Calculated properties

DFT-PBE gives Te2GeO6 (P2_1/c, monoclinic) (uniaxial [001] strain of +1%) a calculated band gap Eg of 3.54 eV. DFT-PBEsol predicts that SnWO5 (Pmm2, orthorhombic) (P = 4 GPa) (remark: doubtful: the gap is so narrow that the bands may be crossed or inverted) has a calculated band gap Eg of 0.13 eV. HSE06@PBE gives GeZrO3 (I4/m, tetragonal) (P = 0.5 GPa) a calculated band gap Eg of 3.18 eV. DFT-HSE06 gives ordered Mg0.25Zn0.75S (P3m1, trigonal) (biaxial ε∥ = +1.5%, (0001) plane) a calculated band gap Eg of 3.50 eV. Experiment gives Mg0.25Zn0.75S (alloy, P63mc) a band gap of 3.95 eV (film, 300 K, optical transmission). SCAN gives Re4S3Se3Te2 (Pm) a calculated band gap Eg of 0.00 eV. rSCAN predicts that TiTaRu4 (F-43m, cubic) (at the lattice parameters of TiTaNi4) has a calculated band gap Eg of 0.00 eV. TPSS predicts that ordered Cs0.5Na0.5Cl (Cmcm, orthorhombic) has a calculated band gap Eg of 5.26 eV. GW (G0W0@PBE) gives ZrO2 (P42/nmc) (+1.5% biaxial strain in the (110) plane) a calculated band gap Eg of 5.47 eV. In experiments on unstrained ZrO2 (tetragonal, P42/nmc), the band gap is 5.8 eV.